DFT results

pseudobrookite-type Ti$_{2}$MgO$_{5}$ by PW91 => theoretical band gap E$_{g}$ 2.79 eV; vs experiment: band gap = 3.6 eV (298 K)
HfZrTiGeO8 (P222) by DFT (PBEsol) => heat of formation -2.98 eV/atom
B27 TiSi, neutral antisite titanium on the silicon sublattice, Ti-rich case, periodic cell with 32 atoms by PET-OMat-S (machine-learned potential) => formation energy E$_{f}$ 0.89 eV
TaNb7N8 (Fmm2), neutral N vacancy (site 3 of 3), 32-atom cell, from the pure elements by PET-MAD-S 1.6 (machine-learned potential) => formation energy E$_{f}$ 3.52 eV
xenotime YPO4 (I41/amd), (110) surface, 4.9 Å film by SevenNet-l3i5 (machine-learned potential) => γ$_{surf}$ 0.83 J/m2
Sn$_{3}$S$_{2}$Te$_{3}$Se, 2D slab by SCAN (remark: doubtful) => ionization energy 5.71 eV
W2SSe3 (Pmn21), sheet, 3 layers by DFT-LDA => theoretical lowest direct bandgap 0.957 eV
half-Heusler PtYSb by hybrid DFT (HSE06) => theoretical band gap E$_{g}$ 0.81 eV; vs experiment: band gap = 0.16 eV (high-temperature resistivity)
Zr2S3Se (P3m1), neutral Zr interstitial, 24-atom cell by PBE+D3(BJ) => displacement d$_{max}$ of the most displaced host atom 0.160 angstrom
CaC2-I (I4/mmm), (110) surface, 16.2 Å film by DFT (r2SCAN) => ionization energy 5.17 eV
CaCrO4 (I41/amd) by DFT (PBE) => lattice parameter a 7.334 angstrom, length of lattice vector c 6.304 angstrom, ρ$_{calc}$ 3.057 g/cm^3, mean distance to the closest neighbouring atom 1.782 angstrom, minimum atomic pair distance r$_{min}$ 1.654 angstrom; vs experiment: a = 7.25, c = 6.34 Å (ZrSiO4 type), density = 3.14 g/cm³ (chromatite)
monoclinic NiP$_{2}$(0 0 1) surface (C2/c), d$_{slab}$ = 7.3 Å by DFT (PBEsol) => work function Φ 5.10 eV